DFT results

AsSbI6 in R3; PBE+D3(BJ); computed band gap: 1.87 eV
TaNbV₂O₁₀ in #38, biaxial ε∥ = +3%, (001) plane; DFT (PBE); computed band gap: 1.66 eV
NbAs in I41md, -2.4% biaxial strain in the (001) plane; DFT (PBE); computed band gap: 0.00 eV [experimental value: unstrained NbAs (I41md): band gap = 0 eV (metallic, no gap)]
W₂Se₃Te in #187, P3m1-type order, 15% pairs of dissimilar atoms; PBE+D3(BJ); computed band gap: 0.46 eV
Sn₂GeSi in #115; DFT (LDA); computed band gap: 0.19 eV
BaSnO3 in P63/mmc; DFT (PBEsol); computed band gap: 1.89 eV [experimental value: BaSnO3 (perovskite, Pm-3m): band gap = 3.1 eV]
SnSiO₄ in #65, at a pressure of 6 GPa; DFT (PBE); computed band gap: 2.10 eV
Ge₄S₅Se₃, nanosheet; MS2 (remark: doubtful: the gap is so narrow that the bands may be crossed or inverted); computed band gap: 0.10 eV
zinc blende SnC in #216; LAK; computed band gap: 1.16 eV
Li₂PbWO₆ in #83; DFT (PBEsol); computed band gap: 0.18 eV
SrZrO₃ in #99; DFT (PBEsol); computed band gap: 3.36 eV
WMo₃O₁₂ in #6; HSE06@PBE; computed band gap: 2.92 eV
InB5P6 in Amm2; GFN1-xTB (tight binding); computed band gap: 0.00 eV
Ti3N2O3 in Cm; DFT (PBE); computed band gap: 1.60 eV
Ti3Co3Ge2Si in P-6; DFT (LDA); computed band gap: 0.00 eV
MgCdZn₂S₄ in #156, P3m1-type order, 40% pairs of dissimilar atoms; DFT (PBEsol); computed band gap: 1.62 eV
K₄NaCl₅ in #166; DFT (r2SCAN); computed band gap: 5.62 eV
AlB₇N₈ in #42, at a pressure of 0.5 GPa; DFT (LDA); computed band gap: 3.49 eV
ZrTiSn₂S₈, nanosheet, biaxially strained in plane by +3%; hybrid DFT (HSE06); computed band gap: 1.14 eV
HfZrO₄ in #50; DFT (PBE); computed band gap: 4.25 eV
SiSn in Imm2, +2.4% biaxial strain in the (001) plane, other dimensions held; HSEsol; computed band gap: 0.19 eV
stishovite (SiO₂) in #136, at a pressure of 6 GPa; GW (G0W0@PBE); computed band gap: 8.15 eV [experimental value: SiO2 (P42/mnm) at ambient pressure: optical gap = 8.75 eV (single crystal, 290 K, optical absorption threshold)]
In₃GaN₄ in #156, biaxial ε∥ = +2%, (0001) plane; DFT (PBEsol); computed band gap: 0.00 eV
cubic BaZrO₃; DFT (r2SCAN); computed band gap: 3.62 eV [experimental value: band gap = 4.8 eV (cubic perovskite, powder, UV-visible spectroscopy)]
ZrWGe in #46; DFT (PBE); computed band gap: 0.00 eV
AlVC₂ in #186; PBE0; computed band gap: 1.91 eV
Si3C in R3m, -3% uniaxial strain along [0001], other dimensions held; DFT (PBE); computed band gap: 0.00 eV
Hf3TiO8 in Pmm2; rev-vdW-DF2+U; computed band gap: 3.03 eV
KGe2Br5 in I4/mcm; DFT (PBEsol); computed band gap: 1.97 eV
TiSiO₄ in #5, uniaxial strain ε = +4.5% along [001]; DFT (r2SCAN); computed band gap: 4.05 eV
Ag₂CO₃ in #12, at a pressure of 2.5 GPa; HSE06@PBE; computed band gap: 1.86 eV [experimental value: Ag2CO3 (monoclinic, P21/m) at ambient pressure: band gap = 2.5 eV]
antiperovskite Ca₃PbO in #221; DFT (LDA); computed band gap: 0.00 eV